First-principles data

At the r²SCAN+rVV10 level, TiMoTc2 in Fm-3m shows a compression modulus of 267 GPa. According to r2SCAN, Ca3Al2TiSi3O13F2 in Cc has a compression modulus of 134 GPa. At the r2SCAN level, Rb3YV2O8 in P-3m1 shows a heat of formation of -2.8 eV atom⁻¹. According to HSE06 with spin-orbit coupling where it matters, over all directions, ZnV2O6 (zinc metavanadate) in C2/m has a conduction-band effective mass of 2.90 m_e. According to the study of adsorption in HSE06+D4 (starting from r²SCAN's structures), the (010) surface of Ba2V2O7 (barium pyrovanadate) in P-1 has a ΔE_ads(H2O) at the HSE06-D4 level of -0.92 eV, a ΔE_ads(NH3) at the HSE06-D4 level of -0.80 eV and an E_ads(H2O) − E_ads(NH3) (HSE06+D4) of -0.11 eV. According to HSE06, ordered In0.75Al0.25P in P-43m has a theoretical band gap of 2.0 eV. Experiment gives In0.75Al0.25P (alloy, P63mc) a band gap of 2.05 eV (nanostructure, 300 K, cathodoluminescence). According to PBEsol, La8Hf15Ir16Cu in P-4m2 has a compression modulus of 139 GPa. According to derived from HSE06, and from the study of doping limits (r²SCAN, against HSE06's band edges), orthorhombic barium indate has a separation of the n-type and p-type Fermi-level pinning energies of 2.27 eV. According to r2SCAN, the La3Bi2Te (010) surface in Immm has a r2SCAN molecular adsorption energy of H2O of -0.77 eV. According to r2SCAN, Dy2RhAl4Si2 in I4/mmm has a heat of formation of -0.8 eV atom⁻¹. At the r2SCAN level, Ta3Ga2 in P4/mbm shows an average volume per atom of 16 Å3/atom. At the r2SCAN level, Ti2CuGa in P4/mmm shows a heat of formation of -0.3 eV atom⁻¹. At the PBEsol level, the (010) surface of ScC (scandium monocarbide) in Pnma shows a surface formation energy of 2.1 J/m^2. At the r2SCAN level, the (0001) surface of AlB2 (aluminum diboride) in P6/mmm (remark: on (0001), O next to Al, H to B) shows a H2O dissociated-state energy with the fragments next to each other (r2SCAN meta-GGA) of -1.71 eV. At the r²SCAN+rVV10 level, La2ZrO5 in Pnma shows a heat of formation of -3.8 eV atom⁻¹. According to r2SCAN, LaRuSi3 in I4mm has a compression modulus of 120 GPa. At the r²SCAN+rVV10 level, SrPbO3 (strontium plumbate) in Imma shows a density of 7.76 g/cm^3, an energy relative to the most stable decomposition products of 20 meV atom⁻¹ and a crystal binding energy relative to isolated atoms of 4.70 eV atom⁻¹. In experiments on SrPbO3 (orthorhombic distorted perovskite, Pnma), the density is 7.79 g/cm³. At the the study of a defect (r²SCAN+rVV10, against HSE06's band edges) level, interstitial H in K2PtC2 in P-3m1 shows a defect formation energy E_f (E_F at midgap, most favorable chemical potentials) of 1.35 eV. At the r2SCAN level, LiCo11Ga24 in I4/mmm shows a shear modulus of 68 GPa and an E-modulus of 173 GPa. At the r²SCAN+rVV10 level, Rh3Bi2S2 in C2/m shows an elongation of the Wulff polyhedron of 1.16, a degree of flatness of the equilibrium particle shape of 2.189, a fraction of the Wulff shape covered by the predominant {hkl} family of 47 %, an area-weighted mean surface energy from the Wulff construction of 0.68 J/m^2, an E_f of a 5 nm nanoparticle of -0.306 eV atom⁻¹ and a sphericity of the equilibrium crystal shape of 0.81. According to r2SCAN, the chalcopyrite-type LiPN2 (110) surface has an ionization potential of 6.3 eV. At the r²SCAN+rVV10 level, the Sc6Pt5 (015) surface in Immm shows a surface formation energy of 1.6 J/m^2. At the r2SCAN level, Pd6Ag5Ga in Immm shows a density of 10.92 g/cm^3, an energy relative to the most stable decomposition products of 6 meV atom⁻¹, a crystal binding energy relative to isolated atoms of 3.70 eV atom⁻¹ and a density of states at the Fermi energy of 0.24 per eV per atom. According to r2SCAN, Gd8Al7SbO24 in P-1 has a shear modulus of 87 GPa and an E-modulus of 227 GPa.